DFT results

arsenic(III) selenide (C2/m, #12), rhodium at the arsenic position (Rh_As) (6-fold site), 1 in 12
functional: SCAN+rVV10
computed largest gap near EF: 0.789 eV
computed gap between the highest occupied and lowest unoccupied levels: 0.789 eV
measured: undoped As2Se3 (amorphous): optical gap = 1.8 eV (approximate)

MgRhF₆ (R3̄, #148), antimony at the rhodium position (Sb_Rh), 1 in 4
functional: HSE06
computed largest gap near EF: 2.490 eV
computed gap between the highest occupied and lowest unoccupied levels: 0.055 eV
net spin magnetization integrated over the cell: 2 μ_B
max. atomic spin moment ms: 0.507 μ_B

chalcopyrite cadmium tin diphosphide (I4̄2d, #122), silicon at the tin position (Si_Sn), 1 in 8
functional: r²SCAN
computed largest gap near EF: 0.972 eV
computed gap between the highest occupied and lowest unoccupied levels: 0.972 eV
measured: undoped CdSnP2 (chalcopyrite, I-42d): band gap = 1.17 eV (298 K, direct)

GeS2O8 (C2/m)
functional: HSE06+D3(BJ)
computed largest gap near EF: 5.853 eV
computed gap between the highest occupied and lowest unoccupied levels: 5.853 eV

Zn₈S₃Se₂Te₃ (Pm, #6)
functional: vdW-DF
computed largest gap near EF: 1.154 eV
computed gap between the highest occupied and lowest unoccupied levels: 1.154 eV

chalcopyrite MgSiAs2 (I-42d), Fe substituting for Si, 1 in 8
functional: PBEsol
remark: doubtful: the cell isn't fully relaxed
computed largest gap near EF: 0.227 eV
computed gap between the highest occupied and lowest unoccupied levels: 0.000 eV
measured: undoped MgSiAs2 (I-42d): band gap = 1.83 eV

BiSb₃S₆ (P2₁/m, #11)
functional: r²SCAN
computed largest gap near EF: 1.099 eV
computed gap between the highest occupied and lowest unoccupied levels: 1.099 eV

Ga₂Al₃BN₆ (R3, #146), iron at the gallium position (Fe_Ga) (site 2 of 2), 1 in 8
functional: TASK
computed largest gap near EF: 2.306 eV
computed gap between the highest occupied and lowest unoccupied levels: 2.306 eV

La₃Si₂N₃O₄ (I4̄m2, #119)
functional: B3LYP
computed largest gap near EF: 2.736 eV
computed gap between the highest occupied and lowest unoccupied levels: 2.736 eV

distrontium stannate (P4₂/ncm, #138)
functional: DD-RSH-CAM
computed largest gap near EF: 6.203 eV
computed gap between the highest occupied and lowest unoccupied levels: 6.203 eV
measured: Sr2SnO4 (Cmce): optical gap = 4.6 eV (roughly, at an unstated temperature, by optical absorption)

HgZn3S4 (R3m), neutral Hg-on-Zn antisite (site 2 of 6), 48-atom cell
functional: LDA
computed largest gap near EF: 0.391 eV
computed gap between the highest occupied and lowest unoccupied levels: 0.391 eV

MgPb₃S₃Se (R3m, #160), neutral lead monovacancy (V_Pb) (site 2 of 3), 32-atom cell
functional: r²SCAN
computed largest gap near EF: 0.736 eV
computed gap between the highest occupied and lowest unoccupied levels: 0.000 eV

ZnIn₂S₂Se₂ (P1, #1), phosphorus at the sulfur position (P_S) (site 2 of 2), 1 in 10
functional: DD-RSH-CAM
computed largest gap near EF: 1.833 eV
computed gap between the highest occupied and lowest unoccupied levels: 1.833 eV
net spin magnetization integrated over the cell: 1 μ_B
max. atomic spin moment ms: 0.473 μ_B

K₂CdSn (Cmcm, #63), germanium at the tin position (Ge_Sn), 1 in 8
functional: r²SCAN0
computed largest gap near EF: 0.983 eV
computed gap between the highest occupied and lowest unoccupied levels: 0.983 eV

Na2Li2SrP2 (R-3m), Ni substituting for Li, 1 in 14
functional: r²SCAN
remark: doubtful: the run may have ended in a false, metastable or unconverged electronic or spin state
computed largest gap near EF: 0.595 eV
computed gap between the highest occupied and lowest unoccupied levels: 0.000 eV

La₃NbO₇ (C222₁, #20)
functional: r²SCAN0
computed largest gap near EF: 5.704 eV
computed gap between the highest occupied and lowest unoccupied levels: 5.704 eV
measured: La3NbO7 (phase not stated): band gap = 3.9 eV (powder)

Ge2BiSb3Te8 (Cm)
functional: HSE06
computed largest gap near EF: 0.426 eV
computed gap between the highest occupied and lowest unoccupied levels: 0.426 eV

SbTeI (C2/m), Br substituting for Te, 1 in 12
functional: LDA
computed largest gap near EF: 0.566 eV
computed gap between the highest occupied and lowest unoccupied levels: 0.000 eV
measured: undoped SbTeI (phase not stated): optical gap = 1.25 eV (along c, E parallel to c)

Na₄AuCoO₅ (Cmcm, #63), neutral sodium monovacancy (V_Na) (4-fold site), 44-atom cell
functional: optB88-vdW
computed largest gap near EF: 0.429 eV
computed gap between the highest occupied and lowest unoccupied levels: 0.049 eV

anatase TiO2 (I41/amd)
functional: DD-RSH-CAM
computed largest gap near EF: 4.743 eV
computed gap between the highest occupied and lowest unoccupied levels: 4.743 eV
measured: band gap = 3.2 eV (anatase, bulk value)

In₂SnTe (I4̄2d, #122)
functional: HSE06
computed largest gap near EF: 0.244 eV
computed gap between the highest occupied and lowest unoccupied levels: 0.244 eV

ordered GaSe₀.₃₇₅S₀.₆₂₅ (P1, #1), neutral selenium monovacancy (V_Se) (site 1 of 3), 32-atom cell
functional: PBE0
computed largest gap near EF: 1.599 eV
computed gap between the highest occupied and lowest unoccupied levels: 1.599 eV

antimony tritelluride (Fdd2, #43), cadmium at the antimony position (Cd_Sb), 1 in 12
functional: r²SCAN-L
computed largest gap near EF: 0.477 eV
computed gap between the highest occupied and lowest unoccupied levels: 0.000 eV
measured: undoped Sb2Te3 (layered quintuple-layer structure, R-3m): band gap = 0.2 eV (scanning tunneling spectroscopy)

wurtzite-stannite Cu2ZnGeS4 (Pmn21), B substituting for Ge, 1 in 4
functional: HSE06
computed largest gap near EF: 1.918 eV
computed gap between the highest occupied and lowest unoccupied levels: 0.000 eV
measured: undoped Cu2ZnGeS4 (orthorhombic, Pmn21): band gap = 2.2 eV

NiO (Fm-3m)
functional: r²SCANh
remark: not the ground state
computed largest gap near EF: 2.460 eV
computed gap between the highest occupied and lowest unoccupied levels: 2.460 eV
max. atomic spin moment ms: 1.742 μ_B
measured: band gap = 3.6 eV, ordered moment = 2 μB (rock salt, for Ni)

ordered Ga₀.₈Al₀.₂As (I4̄m2, #119), tellurium at the arsenic position (Te_As) (site 1 of 3), 1 in 15
functional: HSE06
computed largest gap near EF: 1.360 eV
computed gap between the highest occupied and lowest unoccupied levels: 0.000 eV
measured: Ga0.8Al0.2As (alloy, F-43m): band gap = 1.76 eV (film, low temperature, -400 mV bias, photocurrent onset)

KNiIrCl6 (P312), neutral Cu interstitial, 27-atom cell
functional: LDA
computed largest gap near EF: 0.765 eV
computed gap between the highest occupied and lowest unoccupied levels: 0.000 eV

honeycomb lithium iridate, rhodium at the iridium position (Rh_Ir), 1 in 6
functional: r²SCAN+D3(BJ)-ATM
computed largest gap near EF: 1.275 eV
computed gap between the highest occupied and lowest unoccupied levels: 0.197 eV
measured: undoped Li2IrO3 (C2/m): band gap = 0.34 eV (optical conductivity onset)

BiInF₆ (R3̄, #148)
functional: HSE06
computed largest gap near EF: 5.755 eV
computed gap between the highest occupied and lowest unoccupied levels: 5.755 eV

Ca2Zn2P3 (P-1), O substituting for P (next to 3 Ca and 4 Zn), 1 in 12
functional: CAM-B3LYP
remark: doubtful: a missing or small moment may come from starting with too little spin, or none
computed largest gap near EF: 1.223 eV
computed gap between the highest occupied and lowest unoccupied levels: 0.000 eV
net spin magnetization integrated over the cell: 0.000 μ_B
max. atomic spin moment ms: 0.000 μ_B

ordered Mg₀.₇₅Zn₀.₂₅Se (P4̄3m, #215), tellurium at the selenium position (Te_Se), 12.5% Te
functional: PBEsol
computed largest gap near EF: 1.720 eV
computed gap between the highest occupied and lowest unoccupied levels: 1.720 eV

Al₃P₂As (P4̄m2, #115), silicon at the aluminum position (Si_Al) (site 4 of 4), 1 in 24
functional: PBEsol
computed largest gap near EF: 1.345 eV
computed gap between the highest occupied and lowest unoccupied levels: 0.000 eV